Computed values

As2BaLi4 (R-3m)
functional: DFT-HSE06
computed E_g^dir: 1.81 eV

In2N4SnZn (I-42m)
functional: DFT-HSE06
computed E_g^dir: 0.80 eV
computed E_g (with SOC): 0.80 eV

As2Mg2Zn (P3m1)
functional: DFT-HSE06
computed E_g^dir: 1.46 eV

K6SrBr8 (Fm-3m)
functional: DFT-HSE06
computed E_g^dir: 5.70 eV

SSb2Te2 (R-3m)
functional: DFT-HSE06
computed E_g^dir: 0.46 eV

α-germanium telluride (R3m)
functional: DFT-HSE06
computed E_g^dir: 1.08 eV
computed E_g (with SOC): 0.66 eV
measured: optical gap 0.8 eV (crystalline, approximate absorption edge, probably Burstein-shifted above the true gap)

B2K2O6Zr (R-3m)
functional: DFT-HSE06
computed E_g^dir: 5.30 eV

cubic CsClO4 (F-43m)
functional: DFT-HSE06
computed E_g^dir: 7.39 eV

Nb4O15Sr5 (P-3c1)
functional: DFT-HSE06
computed E_g^dir: 4.50 eV
density: 5.48 g/cm³
formation energy ΔE_cp relative to the most competing phases: -5 meV/atom
measured: optical gap 4.04 eV (at an unstated temperature, from the onset of diffuse reflectance, on a powder); Nb4O15Sr5 (phase not stated): density 5.49 g/cm³ (from XRD lattice parameters)

CuIn3Sb2Te2 (P-4m2)
functional: DFT-HSE06
computed E_g^dir: 0.56 eV

Al4BaO7 (C2/c)
functional: DFT-HSE06
computed E_g^dir: 5.41 eV

NiH6C4O6 (P21/c)
functional: DFT-HSE06
computed E_g^dir: 5.84 eV